Formula; Space group; Case; Method; Remark; Result; experiment
LiAlCr2V2O8; Cmc21; -; r2SCAN+U; -; "crystallographic density Dx 4.46 g/cm^3; energy above the lowest-energy combination of other phases 17 meV/atom"; -
TbVSi; P4/nmm; -; r²SCAN; 4f moments left out; "largest local moment 0.19 μB; saturation magnetic polarisation Js 0.12 T; abs((N_↑ − N_↓)/(N_↑ + N_↓)) at EF 32 %; E(lowest non-FM order) − E(FM) 6 meV per magnetic atom"; -
Zr6Ni7Sn6; C222; -; r²SCAN; -; bulk modulus K 136 GPa; -
CaZn2Sc11S10; P4/nmm; -; r²SCAN; -; formation energy per atom -1.80 eV/atom; -
NiMnF4; P21/c; -; r2SCAN+U; -; bulk modulus K 121 GPa; -
Bi2Sn2O7(110) slab; Cc; -; r²SCAN; may be polar; surface formation energy 1.22 J/m^2; -
KLiY2Ge2S6; P21/m; -; GGA-PBEsol; -; average volume per atom 23.0 Å^3/atom; -
Cu3VTe3Se; R3m; -; r²SCAN; -; formation energy per atom 0.12 eV/atom; -
ZrAsP; C2/m; -; r²SCAN; -; "crystallographic density Dx 5.70 g/cm^3; energy above the lowest-energy combination of other phases 172 meV/atom; atomisation energy per atom 4.85 eV/atom; DOS at the Fermi level 0.21 per eV per atom"; -
CrS2; P-3m1; -; r2SCAN+rVV10; -; formation energy per atom -0.76 eV/atom; -
Rb6ZnAs2Te; R-3m; -; HSE06; -; calculated energy band gap 1.43 eV; -
SrSi6N8; Imm2; -; HSE06; -; "calculated Eg^dir 4.87 eV; calculated electronic band gap Eg with SOC included 4.46 eV"; band gap 3.6 eV (powder, diffuse reflectance edge)
LuHf2Os6; R-3m; -; r²SCAN; -; "crystallographic density Dx 18.42 g/cm^3; energy above the lowest-energy combination of other phases 90 meV/atom; atomisation energy per atom 7.70 eV/atom; DOS at the Fermi level 0.84 per eV per atom"; -
CrW2N3; Cmcm; -; r²SCAN; -; "modulus of elasticity in shear 135 GPa; Young's modulus E 353 GPa"; -
Bi3OTe3(12-32) slab; P63/m; -; r2SCAN+rVV10; -; surface formation energy 0.38 J/m^2; -
TaCo3; R-3m; -; r²SCAN; -; "crystallographic density Dx 12.54 g/cm^3; energy above the lowest-energy combination of other phases 21 meV/atom; atomisation energy per atom 5.62 eV/atom; DOS at the Fermi level 0.75 per eV per atom"; TaCo3 (α, Cu3Au type, Pm-3m): density 12.25 g/cm³ (X-ray density, metastable phase, X-ray diffraction)
WMnFeAl(111) slab; F-43m; NSP calculation; r²SCAN; -; surface formation energy 3.87 J/m^2; -
Li3TlTiSe4; Pnma; (101) surface; r2SCAN+rVV10; perhaps lowered by a distortion; surface formation energy 0.44 J/m^2; -
CoSbS3; R-3; -; r²SCAN; -; bulk modulus K 30 GPa; -
Ta2O5; Imma; -; r2SCAN+rVV10; -; bulk modulus K 100 GPa; -
Ga3CrO6; I-4m2; -; r2SCAN+U; -; magnetization M 0.00 μB/atom; -
GeB31P32H; R3m; no spin; r2SCAN+rVV10; -; formation energy per atom -0.41 eV/atom; -
Hf2GaSnB2; Imm2; -; r²SCAN; -; formation energy per atom -0.67 eV/atom; -
SnP2N4; Cmm2; Si on P's site; r2SCAN+rVV10, against HSE06's band edges; -; "dopant acceptor level above the VBM 0.73 eV; energy separation between the deepest defect level and the nearest band edge 0.73 eV"; -
Ag15CuBe8Ge8O32; I-4; -; HSE06; -; magnetization M 0.00 μB/atom; -
Cu2HgSnTe4; Pna21; -; r2SCAN+rVV10; -; calculated Eg^dir 0.12 eV; -
L12 CrPt3; Pm-3m; -; r²SCAN; -; "Wulff-averaged surface energy 1.96 J/m^2; flatness of the equilibrium crystal habit 1; elongation of the crystal's equilibrium form 1; sphericity of the equilibrium crystal shape 0.93; ΔEf (5 nm particle) -0.100 eV/atom"; -
Sr3Pt2Cu; Pnma; (201) surface; r²SCAN; -; surface formation energy 0.70 J/m^2; -
Ni16Si7PoO32; P-43m; -; B3LYP; -; formation energy per atom -1.97 eV/atom; -
Fe7Ga; I4/mmm; (001) surface; RPBE; -; RPBE adsorption energy of O -0.65 eV; -
Li2Ni31O32; P-3m1; -; r2SCAN+U; -; average volume per atom 9.1 Å^3/atom; -
Zr5In7Al5Sn3; F222; -; LDA; -; bulk modulus K 101 GPa; -